Calculated properties

When α-quartz germanium oxide (space group P3<sub>1</sub>21) is calculated with HSE, the lattice parameter along the a axis is 5.065 Å and the length of lattice vector c is 5.700 Å. As measured, it has a = 4.989, c = 5.653 Å (single crystal, 295 K, single-crystal X-ray diffraction). When a neutral potassium vacancy in potassium beryllium arsenide (KBe<sub>4</sub>As<sub>3</sub>) (space group P4/mmm) (32-atom host supercell) is calculated with WC (remark: doubtful), the total magnetization of the cell is 0.004 μ_B and the maximum local spin moment is 0.000 μ_B. We ran LDA on the (010) facet of magnesium rhodium silicide (MgRhSi<sub>2</sub>) (space group Cmcm) (film 8.9 angstroms in thickness) and found that its work function φ is 3.8 eV. We ran HSE on Au<sub>7</sub>Ag<sub>2</sub> intermetallic (space group P-31m) and found that its mean density of states in a window of roughly ±0.4 eV centred on E<sub>F</sub> is 0.238 states/eV per atom. We ran HSE on neutral antisite gold on the zirconium sublattice in ZrAuGa intermetallic (space group P3m1) (54-atom host supercell) and found that its mean density of states in a window of roughly ±0.4 eV centred on E<sub>F</sub> is 0.236 states/eV per atom. When nickel niobium germanide (NiNbGe<sub>2</sub>) (space group P4/nmm) is calculated with HSE, the mean density of states in a window of roughly ±0.4 eV centred on E<sub>F</sub> is 0.268 states/eV per atom, the DOS spin polarization near E<sub>F</sub> is -26.30 % and the maximum local spin moment is 0.589 μ_B. When a (001)-cut slab of Co<sub>3</sub>PtNi<sub>2</sub> intermetallic (approx. thickness 10 Å, Cu instead of the outermost Co) is calculated with GGA-PBEsol (remark: doubtful), the DOS spin polarization near E<sub>F</sub> is -71.79 %. When the (110) facet of Sc<sub>4</sub>ZrPd<sub>5</sub> intermetallic (space group P4/mmm) (film 9.1 angstroms in thickness) is calculated with BLYP, the work function φ is 2.8 eV. When Pb substituting for Mg in MgPtPdAu (space group Pmmm) (1 in 8) is calculated with PET-OMAD-S (machine-learned potential), the substitution energy E<sub>sub</sub> is 1.4 eV. When the (101) surface of ThFe2Ge2 (space group I4/mmm) (3.8 Å film) is calculated with HSE03, the work function φ is 4.5 eV. When zirconium replacing aluminum in PdAl<sub>2</sub> intermetallic (space group Fm-3m) (1/16 substitution) is calculated with SevenNet-0 (machine-learned potential), the substitution energy E<sub>sub</sub> is 0.5 eV. When the (010) facet of Ag2 Ra1 Se4 Si1 (space group I222) (film 10.9 angstroms in thickness) is calculated with HSE, the VBM depth below vacuum is 5.5 eV. When AuAg2In (space group P-3m1) is calculated with PET-OMat-S (machine-learned potential), the bulk modulus K is 76 GPa. When indium replacing thallium in Br6 Ge1 Sc1 Tl1 (space group P312) (1/6 substitution) is calculated with DD-RSH-CAM, the calculated largest energy gap near the Fermi level is 4.559 eV and the calculated energy gap between occupied and unoccupied states is 4.559 eV. We ran r²SCAN on neutral antisite scandium on the gold sublattice in Sc<sub>2</sub>AuGa<sub>3</sub> intermetallic (space group P3m1) (36-atom host supercell) and found that its mean density of states in a window of roughly ±0.4 eV centred on E<sub>F</sub> is 0.370 states/eV per atom. We ran HSE on arsenic replacing germanium in cobalt gallium germanide (CoGaGe) (space group Pnma) (doped with 25% arsenic) and found that its mean density of states in a window of roughly ±0.4 eV centred on E<sub>F</sub> is 0.400 states/eV per atom. We ran GGA-PBEsol on Cl2 Hg1 O2 Pb2 (space group C2/m) and found that its bulk modulus K is 31 GPa. We ran r²SCAN on a substitutional hafnium dopant in Au (gold) (1/27 substitution) and found that its mean density of states in a window of roughly ±0.4 eV centred on E<sub>F</sub> is 0.345 states/eV per atom. When P substituting for N (next to 3 Mg and 3 Ta) in Mg4Ta3MnN8 (space group R-3m) (1 in 16) is calculated with PBEsol+DMFT, the largest local d moment surviving at long times in the paramagnet is 4.643 μ_B and the maximum instantaneous local moment of a d shell is 4.682 μ_B. When lithium manganese chloride (LiMnCl<sub>3</sub>) (space group R-3) is calculated with r2SCANh, the maximum local spin moment is 4.548 μ_B. We ran r²SCAN on fluorine replacing nitrogen (next to 2 Hf and 4 Sc) in scandium hafnium nitride (Sc<sub>5</sub>Hf<sub>3</sub>N<sub>8</sub>) (space group R-3m) (1/16 substitution) and found that its substitution energy E<sub>sub</sub> is 0.3 eV. We ran r²SCAN on rhenium replacing titanium in TiS (titanium(II) sulfide) (space group P-6m2) (1/18 substitution) and found that its lattice parameter along the a axis is 3.262 Å, its length of lattice vector c is 3.199 Å, its ⟨d⟩ from the doped site to its 6 NNs is 2.479 Å and its per-atom volume change ΔV/V<sub>0</sub> is -0.601 %. We ran r²SCAN on C substituting for P (site 1 of 4) in Ga3Al2NP4 (space group Cm) (1 in 12) and found that its lattice parameter along the a axis is 12.18 Å, its lattice constant b is 3.662 Å, its length of lattice vector c is 9.051 Å, its ⟨d⟩ from the doped site to its 4 NNs is 1.994 Å and its per-atom volume change ΔV/V<sub>0</sub> is -3.511 %. When the (001) facet of lanthanum iron silicide (LaFeSi<sub>2</sub>) (space group Cmcm) (film 8.0 angstroms in thickness) is calculated with HSE12s, the mean density of states in a window of roughly ±0.2 eV centred on E<sub>F</sub> is 0.373 states/eV per atom, the DOS spin polarization near E<sub>F</sub> is -0.30 % and the maximum local spin moment is 3.016 μ_B.